## Cd2BeZnS3Se in Pm
r2SCAN results
CBM effective mass: 0.19 m_0

## CoNiSb4W2 in P-3m1, no. 164
PBEsol results
bulk elastic modulus: 153 GPa

## CdO in Fm-3m, -1.6% biaxial strain in the (001) plane
HISS results
atomic volume: 12.6 A^3/atom
measured: unstrained CdO (Fm-3m): volume = 12.94 Å³/atom (diffraction)

## CCaFO3Rb in P-6m2, no. 187
r2SCAN results
CBM effective mass: 0.57 m_0

## B2In2P3Sb in R3m, no. 160
HSE06 results
remark: doubtful
calculated minimum direct band gap: 0.359 eV

## AgCl3Na2 in Immm, no. 71
HSE06 results
formation energy per atom: -1.49 eV atom⁻¹

## GaInS2Te in Cmc21, no. 36
LDA results
calculated bandgap energy: 0.89 eV

## AsIn6P2Sb3 in P3m1, no. 156
r2SCAN results
calculated density: 5.347 g/cm3
⟨d_NN⟩: 2.668 Å
a-axis length: 4.419 Å
c lattice constant: 21.87 Å
mean bond length between the In site and its 4 nearest neighbours: 2.719 Å

## BaCaSb2Zn in Cmc21, no. 36
r2SCAN results
formation energy per atom: -1.05 eV atom⁻¹

## AlAs2GaO8 in I-4m2, no. 119
r2SCAN results
calculated density: 5.144 g/cm3
⟨d_NN⟩: 1.725 Å
a-axis length: 6.237 Å
c lattice constant: 6.217 Å
mean Ga–neighbor distance (4 nearest neighbors): 1.936 Å
mean Al–neighbor distance (4 nearest neighbors): 1.909 Å

## rhombohedral trinickel carbide
r2SCAN results
atomic volume: 9.6 A^3/atom

## InGa3PSb3 in Pmm2
vdW-DF3-opt1 results
formation energy per atom: -0.11 eV atom⁻¹